DFT results

formula	symmetry	case	method	result	expt.
C<sub>16</sub>H<sub>4</sub>F<sub>10</sub>N<sub>4</sub>	P-1, #2	at 1 GPa	r²SCAN+rVV10	volume per atom 10 Å3/atom	C16H4F10N4 (P-1) at ambient pressure: volume = 10.82 Å³/atom (100 K, diffraction)
Ga<sub>2</sub>Sb<sub>2</sub>Se<sub>3</sub>Te<sub>3</sub>	P2/m, #10	-	r²SCAN+D3(BJ)	density of states within about 0.2 eV of the Fermi energy 0.399 states/eV per atom; Hill-averaged shear modulus G<sub>H</sub> 15.84 GPa; isotropic Young's modulus in the Voigt–Reuss–Hill (VRH) scheme 40.98 GPa; polycrystalline Poisson's ratio ν (Hill average) 0.294	-
Pb<sub>2</sub>HgO<sub>2</sub>Cl<sub>2</sub>	C2/m, #12	-	TASK	median optical excitation energy 8.059 eV	-
PbGe<sub>3</sub>	P-4m2, #115	-	r²SCAN	volume per atom 27 Å3/atom	-